DFT results

Calculations on Li2LuO6Br in R-3 (at 8 GPa) with DFT-r2SCAN yield a calculated lowest direct band-gap energy E_dir of 2.581 eV.
With DFT-PBEsol, we obtain for cubic AlIrOsHf in F-43m a calculated lowest direct band-gap energy E_dir of 0.376 eV.
With DFT-HSE06, we obtain for Cd3Hg2Se2Te3 in R3m a calculated lowest direct band-gap energy E_dir of 0.450 eV.
Experiment gives Cd0.5Zn0.5S0.5Se0.5 (wurtzite, P63mc) a band gap of 2.45 eV (film, 300 K, optical transmission). With DFT-PBEsol, we obtain for hexagonal ZnCdSSe in P-6m2 (remark: doubtful: the gap is so narrow that the bands may be crossed or inverted) a calculated lowest direct band-gap energy E_dir of 0.447 eV.
Calculations on ZnAl2SnP4 in I-42m (on the lattice of ZnAl2SnAs4) with TASK yield a calculated lowest direct band-gap energy E_dir of 2.162 eV.
Calculations on HfZrS3Se in Pm (-1% uniaxial strain along [001]) with TASK yield a calculated lowest direct band-gap energy E_dir of 1.704 eV.
With DD-r²SCANH, we obtain for hexagonal InSeF in P6_3mc a calculated lowest direct band-gap energy E_dir of 1.292 eV.
With DFT (LDA), we obtain for SnPtO4 in P2/m a calculated lowest direct band-gap energy E_dir of 0.862 eV.
When MgZnO2 (alloy, P63mc) is measured, the band gap is 4.5 eV (film). With DD-r²SCANH, we obtain for MgZnO2 in P-3m1 (+1% uniaxial strain along [0001], other dimensions held) a calculated lowest direct band-gap energy E_dir of 4.727 eV.
Experimentally, BaSi2 (Pnma) has a smallest direct gap of 1.39 eV (film, 500 nm, 295 K, direct absorption edge from photocurrent spectrum). Calculations on orthorhombic BaSi2 in Pnma (+1.6% (010) biaxial strain) with DFT-HSE06 yield a calculated lowest direct band-gap energy E_dir of 1.551 eV.
With DFT-HSE06, we obtain for orthorhombic BiLi4K2Sb in Pmm2 (-2.25% axial strain in the [001] direction) a calculated lowest direct band-gap energy E_dir of 1.135 eV, a strain-induced change in total energy of 0.575 meV atom⁻¹ and a uniaxial tensile stress (negative in compression) of -0.298 GPa.
When Al0.5In0.5N (alloy, wurtzite, P63mc) is measured, the optical gap is 2.56 eV (film, sputtered on sapphire, degenerate n-type 10^20-10^21 cm-3, Burstein-Moss shifted). With DFT-HSE06, we obtain for InAlN2 in Pmn21 (+1.6% uniaxial strain along [010]) a calculated lowest direct band-gap energy E_dir of 2.122 eV.